DFT results

Task: estimate the HSE result for Pt3Ga (Pm-3m, no. 221) (on the lattice of Pt3Pb) (remark: without LO-TO splitting).
Answer: top zone-centre optical mode 137 cm^-1

Task: estimate the SevenNet-l3i5 (machine-learned potential) result for In5As3SO2 (Pmm2).
Answer: enthalpy of formation -0.51 eV/atom

As measured, SrTiO3 (Pm-3m) has a band gap of 3.2 eV (powder, photoelectrochemical photocurrent spectrum).
Task: estimate the DFT-LDA result for strontium titanate (Imma, no. 74).
Answer: computed energy gap 1.91 eV

Task: estimate the r2SCAN+D3(BJ) result for PtZr2S3Te3 (Cm, no. 8).
Answer: mean bond length between the Pt site and its 3 nearest neighbours 2.499 angstrom

Task: estimate the r2SCAN+SOC result for BeCd3Te4 (I-42m, no. 121).
Answer: V/N 31.6 Å³/atom

Q: What does GGA-PBEsol give for AgCu5 (P4/mmm, no. 123) (at 20 GPa)?
A: The computed energy gap is 0.00 eV.

Q: What does WC give for NbWO4 (Cmmm) (remark: doubtful: it includes the strain energy of another functional's geometry)?
A: The enthalpy of formation is -2.27 eV/atom.

Q: What does GGA-PBEsol give for Ba2Mn2FeCoP4 (C222, no. 21) (at 3 GPa)?
A: The V/N is 16.9 Å³/atom.

Q: What does r2SCAN+D3(BJ) give for HfSn2Te6 (P-3m1, no. 164) (-1% biaxial strain in the (0001) plane)?
A: The lattice parameter a is 4.023 angstrom, the cell parameter along the c axis is 20.44 angstrom, the theoretical density is 6.849 g/cm3, the mean nearest-neighbour (NN) spacing is 2.915 angstrom, the d_min(Te–first shell) is 2.893 angstrom and the maximum distance from Te to its first-shell neighbors is 2.929 angstrom.

Task: estimate the r2SCAN+D4 result for LiBaSeH (P4/nmm, no. 129).
Answer: V/N 23.1 Å³/atom

Q: What does r2SCAN+D3(BJ)-ATM give for Hf2ZrTiS4Se4 (C2/m)?
A: The V/N is 23.4 Å³/atom.

Task: estimate the G0W0+BSE result for SrAuF5 (P-1, no. 2).
Answer: lowest direct exciton binding energy 4.283 eV and n_BSE(589 nm) 1.490

Q: What does r²SCAN give for ordered ZnS0.5Se0.5 (P3m1, no. 156) (+1.5% uniaxial strain along [0001])?
A: The strain energy E_s is 1.711 meV atom⁻¹ and the axial stress under uniaxial loading (tensile positive) is 1.784 GPa.

Task: estimate the AM05 result for Na2TlPO4 (I-42m).
Answer: lowest zone-center optical phonon frequency (negative if imaginary) 40.06 cm^-1

Task: estimate the optB86b-vdW result for Ta2Ru (P4/mmm, no. 123).
Answer: V/N 16.5 Å³/atom

Task: estimate the GGA-PBEsol result for half-Heusler ScPdSb (F-43m, no. 216) (+0.5% biaxial strain in the (001) plane).
Answer: V/N 20.9 Å³/atom

Task: estimate the HISS result for CaYC4 (Cmmm, no. 65) (+3% uniaxial strain along [001]).
Answer: N(E) within ~0.2 eV of E_F 0.128 states/eV per atom, strain energy E_s 5.563 meV atom⁻¹ and axial stress under uniaxial loading (tensile positive) 4.006 GPa

Q: What does GGA-PBEsol give for Cs4BeAs2 (R-3m, no. 166)?
A: The computed smallest direct gap is 1.272 eV.

Q: What does r²SCAN give for LaTaAsO (P4/nmm, no. 129) (on the lattice of LaTaPO)?
A: The computed energy gap is 0.00 eV.

Task: estimate the MACE-MPA-0 (machine-learned potential) result for ordered Sr0.5Ca0.5I2 (Cmmm, no. 65).
Answer: V/N 47.2 Å³/atom

Task: estimate the Stillinger-Weber (force field) result for Hg4CdSe2Te3 (Imm2) (remark: without LO-TO splitting).
Answer: top zone-centre optical mode 229 cm^-1

Task: estimate the HSE result for Cs2SrF4 (I4/mmm) (at 4 GPa).
Answer: computed energy gap 7.97 eV

Q: What does PET-OMat-S (machine-learned potential) give for LaNiCuSi (P63mc, no. 186)?
A: The lowest zone-center optical phonon frequency (negative if imaginary) is 50.21 cm^-1.

Q: What does r²SCAN give for Ti2SnN (R-3m, no. 166) (on the lattice of Ti2GeN)?
A: The N(E) within ~0.2 eV of E_F is 0.758 states/eV per atom and the ⟨v_F⟩ is 3.675 10⁵ m/s.